{"compound": "tetragonal GaRu₂W", "space_group": "P4/mmm, #123", "method": "WC", "enthalpy of formation [eV per atom]": -0.2}
{"compound": "tungstenite (S₂W)", "space_group": "P6₃/mmc, #194", "system": "+2% axial strain in the [11̄00] direction", "method": "r2SCAN+D3(BJ)", "calculated E_gap [eV]": 1.1, "observed": "unstrained S2W (P63/mmc): band gap = 1.49 eV (scanning tunnelling spectroscopy)"}
{"compound": "Zr4Te7Se", "space_group": "P3m1", "method": "rVV10", "B_0 [GPa]": 30}
{"compound": "trigonal Hg₂STe", "space_group": "P3m1, #156", "method": "PBEsol+D3(BJ)", "mean atomic volume [Å^3/atom]": 29}